DFT results

Cs2ClBr (space group P4/mmm) by PET-OMAD-S (machine-learned potential) => average volume per atom 44 Å³ per atom
silver indium ditelluride (AgInTe2) (space group No. 166) by MACE-MPA-0 (machine-learned potential) => average volume per atom 28 Å³ per atom [expt.: AgInTe2 (I-42d): volume 33.02 Å³/atom (diffraction)]
CoFeNi2 (space group No. 123) by EAM (force field) => average volume per atom 11 Å³ per atom
C3HfTa2 (space group No. 139) by PBEsol => average volume per atom 11 Å³ per atom
GeSc2SeTe3 (space group No. 44) by PET-OMAD-S (machine-learned potential) => average volume per atom 27 Å³ per atom
hexagonal close-packed nickel by PBE => average volume per atom 11 Å³ per atom [expt.: Ni (Fm-3m): volume 10.94 Å³/atom (293 K, diffraction)]
AgNi (space group No. 166) by PET-OMAD-S (machine-learned potential) => average volume per atom 14 Å³ per atom
Al5As2InP4 (space group No. 8) by GFN1-xTB (tight binding) => average volume per atom 22 Å³ per atom
bcc elemental iron (space group No. 229) by PW91 => average volume per atom 11 Å³ per atom [expt.: volume 11.70 Å³/atom (8 K, diffraction)]
WMoS4 (space group Cm) by PBE+D3(BJ) => average volume per atom 17 Å³ per atom
lead zirconate titanate 50/50 (Pb2ZrTiO6) (space group No. 99) by SevenNet-0 (machine-learned potential) => average volume per atom 14 Å³ per atom
Cu3InO2 (space group No. 166) by PBE => average volume per atom 17 Å³ per atom
Al2SSe (space group No. 187) by r2SCAN+D4 => average volume per atom 24 Å³ per atom
Sn2Si3Ge5 (space group Imm2) by LAK => average volume per atom 25 Å³ per atom
BaCaHf2O6 (space group No. 121) by LDA => average volume per atom 13 Å³ per atom
WRuO4 (space group Cmmm) by r2SCAN => average volume per atom 11 Å³ per atom
GeP2Pb (space group No. 156) by LDA => average volume per atom 26 Å³ per atom
half-Heusler yttrium platinum bismuth by r2SCAN => average volume per atom 25 Å³ per atom
H2KNa (space group No. 123) by LDA => average volume per atom 17 Å³ per atom
CNb4P7Ta4 (space group No. 44) by PET-OMat-S (machine-learned potential) => average volume per atom 16 Å³ per atom
AlBiNi2 (space group No. 31) by LDA => average volume per atom 15 Å³ per atom
GeNiPtSi (space group No. 31) by PET-OMat-S (machine-learned potential) => average volume per atom 15 Å³ per atom
AlGaN2 (space group P4/mmm) by PBEsol => average volume per atom 9 Å³ per atom
AlGa3O6 (space group No. 8) by SevenNet-0 (machine-learned potential) => average volume per atom 11 Å³ per atom
Ir3Ni (space group No. 221) by PBE => average volume per atom 14 Å³ per atom
diamond cubic Si (space group Fd-3m) by SevenNet-l3i5 (machine-learned potential) => average volume per atom 20 Å³ per atom [expt.: volume 20.02 Å³/atom (diffraction)]
Mg2PdZn (space group No. 123) by PET-OMAD-S (machine-learned potential) => average volume per atom 16 Å³ per atom
wurtzite indium(III) phosphide (space group No. 186) by Vashishta (force field) => average volume per atom 26 Å³ per atom [expt.: InP (F-43m): volume 25.41 Å³/atom (diffraction)]
Mo2O9W (space group No. 164) by PET-OMAD-S (machine-learned potential) => average volume per atom 14 Å³ per atom
AlGa2Sb3 (space group No. 20) by SevenNet-0+D3(BJ) (machine-learned potential) => average volume per atom 29 Å³ per atom
BaGa5 (space group No. 191) by LDA => average volume per atom 21 Å³ per atom
AuPt (space group No. 123) by EAM (force field) => average volume per atom 17 Å³ per atom